DFT results

compound	symmetry	system	functional	remark	result	lab value
I	#13	(001) plane strained biaxially by -1%	LDA	-	lowest optical phonon frequency at Γ (imaginary shown as negative) 35.51 cm⁻¹	-
MgAgAs	P4/nmm	-	PET-MAD-S 1.6 (machine-learned potential)	without LO-TO splitting	highest phonon wavenumber at q = 0 (without LO–TO splitting) 231 cm⁻¹	-
Li2BaI4	#12	-	HSE06	doubtful: two programs disagree under PBEsol	average nearest-neighbor distance at the 6-coordinate Ba site 3.451 Å	-
RuAl	#141	-	r²SCAN	-	atomic volume 13.7 A^3/atom	RuAl (Pm-3m): volume = 13.39 Å³/atom (diffraction)